Calculated properties

At the DFT-HSE06 level, CdCl2 (cadmium chloride) (space group R-3m) shows a calculated bandgap of 4.88 eV. When CdCl2 (R-3m) is measured, the band gap is 6.4 eV (single crystal, near-normal-incidence reflectance).

At the DFT-HSE06 level, marcasite iron(II) disulfide shows a calculated bandgap of 2.07 eV.